DFT results

We ran r²SCAN on NbRh2Pd [P4/mmm] and found that its phonon-induced electrical resistivity parallel to the basal plane at 300 K is 19.48 uOhm cm, its c-axis ρ_e-ph at 300 K is 20.15 uOhm cm, its electron-phonon coupling strength λ is 0.367 and its conduction-electron mean free path at 300 K is 6.737 nm.

When V2SiSb3 [P-4m2] (cell parameters taken from Ti2SiSb3) is calculated with HISS+SOC, the density of states N(E) averaged over approximately E_F ± 0.2 eV is 0.298 states/eV per atom.

We ran LDA on LaYGa2In2 [P-3m1] and found that its density of states N(E) averaged over approximately E_F ± 0.2 eV is 0.512 states/eV per atom.

When Ag2SiTeO6 [R3] is calculated with HSE, the computed band gap is 2.5 eV.

We ran r²SCAN on Co2FeAl [P4/mmm] and found that its cell parameter a is 3.985 Å, its c is 2.863 Å, its density is 7.331 g/cm3 and its mean distance to the closest neighbouring atom is 2.453 Å.

When Al3Cu [Pm-3m] is calculated with r²SCAN, the electron-phonon coupling strength λ is 0.430 and the conduction-electron mean free path at 300 K is 14.08 nm.

We ran GGA-PBEsol on Ga2ZnTe2Se2 [C2] and found that its volume per atom is 27 Å^3/atom.

When ordered Sc0.25In0.25Al0.5N [P-4m2] (+2.4% (100) biaxial strain, out-of-plane dimension fixed) is calculated with PET-MAD-S 1.6 (machine-learned potential), the E_strain is 18.05 meV per atom and the half-trace of the in-plane stress tensor (compression negative) is 9.117 GPa.

We ran SevenNet-0+D3(BJ) (machine-learned potential) on MgBaS2O8 [R-3] (remark: without LO-TO splitting) and found that its ω_max(Γ) is 1110 1/cm.

When Sc2PbZrO6 [R3] is calculated with HSE (remark: without LO-TO splitting), the ω_max(Γ) is 672 1/cm.

When Pb2CdS3 [Immm] is calculated with HSE, the computed band gap is 1.2 eV.

We ran GGA-PBEsol on ordered In2Sb0.5As2.5 [Imm2] (remark: without LO-TO splitting) and found that its ω_max(Γ) is 218 1/cm.

We ran rVV10 on Hf3Te2 [I4/mmm] and found that its wavenumber of the lowest-lying optical phonon at the Brillouin zone centre (negative if imaginary) is 57.66 1/cm.

We ran GGA-PBEsol on SnAlMn [I4mm] and found that its volume per atom is 15 Å^3/atom.

We ran r²SCAN on CuAu2FrSe2 [C2/m] and found that its ε_s is 7.

When W2Ca3P6 [I4/mmm] is calculated with r²SCAN, the wavenumber of the lowest-lying optical phonon at the Brillouin zone centre (negative if imaginary) is -169.2 1/cm.

When ordered PbS0.8Te0.2 [R-3m] (biaxial ε_∥ = +2%, (11-20) plane) is calculated with HSE, the wavenumber of the lowest-lying optical phonon at the Brillouin zone centre (negative if imaginary) is -56.40 1/cm.

We ran MACE-MPA-0 (machine-learned potential) on ordered TaTiGe0.5Si0.5 [P4mm] and found that its ΔE_f is -0.5 eV/atom.

We ran GGA-PBEsol on ZrSc4O4 [I4/m] and found that its density of states N(E) averaged over approximately E_F ± 0.2 eV is 0.452 states/eV per atom, its Hill-averaged shear modulus G_H is 93.25 GPa, its Young's modulus (Voigt–Reuss–Hill average) is 237.2 GPa, its elastic constant C11 is 307.9 GPa, its elastic constant C12 is 91.31 GPa and its elastic constant C13 is 112.8 GPa.

When wurtzite beryllium oxide (biaxial ε_∥ = -2%, (10-10) plane) is calculated with LDA, the volume per atom is 6 Å^3/atom. Experiment gives unstrained BeO (P63mc) a volume of 6.90 Å³/atom (diffraction).

We ran rVV10 on 2H-niobium disulfide [P63/mmc] (biaxial ε_∥ = +2.4%, (0001) plane) (remark: without LO-TO splitting) and found that its ω_max(Γ) is 364 1/cm. Experiment gives unstrained NbS2 (3-layer polytype, R3m) a highest zone-centre phonon of 450 cm⁻¹ (Raman spectroscopy).

When BaSe3 [P-421m] (at 1 GPa) is calculated with GGA-PBEsol (remark: without LO-TO splitting), the ω_max(Γ) is 242 1/cm.

We ran LDA on Ti3Ir [Fm-3m] and found that its density of states N(E) averaged over approximately E_F ± 0.2 eV is 1.428 states/eV per atom and its mean Fermi velocity ⟨v_F⟩ is 3.392 10⁵ m/s.

When InCsSe [Cmcm] is calculated with GGA-PBEsol, the ΔE_f is -0.8 eV/atom.